GGA-PBEsol gives tetragonal GaScCdC2 (space group P-4m2) (keeping the MgScGaC2 lattice) a lowest zone-center optical phonon frequency (negative if imaginary) of -81.12 cm^-1.

GGA-PBEsol predicts that monoclinic MoVTaSi6 (space group P2) has a mean density of states in a window of roughly ±0.2 eV centred on E_F of 0.405 states/eV per atom.

GGA-PBEsol gives orthorhombic ordered Ta1.5Nb1.5Ga (space group Pmm2) (uniaxial ε_[100] = -3%, ε_⊥ = 0) a mean density of states in a window of roughly ±0.2 eV centred on E_F of 1.196 states/eV per atom, a strain-induced change in total energy of 17.42 meV/atom and a σ_uniaxial (tensile > 0) of -11.47 GPa.

MACE-MPA-0 (machine-learned potential) gives tetragonal TiHfPb2O6 (space group P4/mmm) an arithmetic mean of the Voigt and Reuss shear moduli of 86.26 GPa, a Hill Young's modulus E_H of 221.8 GPa, an elastic stiffness coefficient c11 of 287.1 GPa, an elastic stiffness coefficient c12 of 122.2 GPa, an elastic stiffness coefficient c13 of 108.7 GPa and an elastic stiffness coefficient c33 of 300.1 GPa.

GGA-PBEsol predicts that cubic manganese monoselenide (space group Fm-3m) (remark: not the ground state) has a B_0 of 56 GPa.

r²SCAN predicts that tetragonal Sn2AlGaMn2 (space group P4mm) has a net magnetization of 1.08 Bohr magnetons per atom.

GW (G₀W₀@PBEsol) predicts that trigonal PbSi3C4 (space group P3m1) (+0.75% [11-20] uniaxial strain) has a calculated smallest direct gap of 1.762 eV.

GLLB-SC gives rhombohedral B6N5P (space group R3) (-3.6% (0001) biaxial strain) a calculated energy gap of 4.81 eV.

GGA-PBEsol gives tetragonal Al3As2Sb (space group I-4m2) (chemically ordered, I-4m2) a volume per atom of 24.9 A^3/atom.

r²SCAN predicts that HfTiN2 (space group P4/mmm) (remark: doubtful: it includes the strain energy of another functional's geometry) has a formation enthalpy of -1.96 eV per atom.

DFT-LDA predicts that NaCuS (space group P4/nmm) (+1% biaxial strain in the (001) plane) (remark: without LO-TO splitting) has a top zone-centre optical mode of 281 cm^-1.

SevenNet-l3i5 (machine-learned potential) predicts that trigonal InSn2Cu7Ag2 (space group P3m1) has a volume per atom of 15.6 A^3/atom.

PET-OMat-S (machine-learned potential) predicts that tetragonal Ni3Co3Fe2 (space group P-4m2) has an arithmetic mean of the Voigt and Reuss shear moduli of 87.08 GPa, a Hill Young's modulus E_H of 224.1 GPa, an elastic stiffness coefficient c11 of 235.8 GPa, an elastic stiffness coefficient c12 of 135.7 GPa, an elastic stiffness coefficient c13 of 149.4 GPa and an elastic stiffness coefficient c33 of 237.7 GPa.

GGA-PBE predicts that monoclinic Si2GeO6 (space group C2) has a volume per atom of 13.5 A^3/atom.

revPBE predicts that FeSi-type ruthenium monosilicide has a B_0 of 201 GPa.

TPSS predicts that monoclinic ordered Sc0.625Al0.375N (space group P2/m) (remark: doubtful: it includes the strain energy of another functional's geometry) has an E − E(Pm order, 33% unlike pairs) of 6.444 meV/atom.

GGA-PBE predicts that rhombohedral HfZn2GeO6 (space group R3) has an electron effective mass of 0.30 m_0.

GGA-PBEsol predicts that zinc-blende CdTe (space group F-43m) (on the lattice of HgTe) (remark: without LO-TO splitting) has a top zone-centre optical mode of 137 cm^-1. Experimentally, unstrained CdTe (F-43m) has a highest zone-centre phonon of 141 cm⁻¹ (Raman scattering).

r²SCAN predicts that orthorhombic WRuO5 (space group Amm2) has a calculated energy gap of 0.00 eV.

r²SCAN predicts that trigonal Al3PAsSb (space group P3m1) has a lowest zone-center optical phonon frequency (negative if imaginary) of 59.09 cm^-1.

PBEsol0 gives tetragonal SnTiPb2O6 (space group P4mm) (uniaxial ε_[110] = +2%, ε_⊥ = 0) a calculated smallest direct gap of 4.157 eV.

PET-OMAD-S (machine-learned potential) gives tetragonal ordered InP0.5As0.5 (space group P-4m2) ([110], [001] shear strain component = +3.6%) a strain-induced change in total energy of 4.139 meV/atom and a σ_shear of 1.355 GPa.

PBE+D3 gives monoclinic InCuAg (space group Cm) (+2% (001) biaxial strain) a calculated energy gap of 0.00 eV.

PW91 gives hexagonal BiCuPd2 (space group P-6m2) (keeping the Pd2CuSn lattice) a mean density of states in a window of roughly ±0.2 eV centred on E_F of 0.475 states/eV per atom and a mean Fermi velocity ⟨v_F⟩ of 6.272 10⁵ m/s.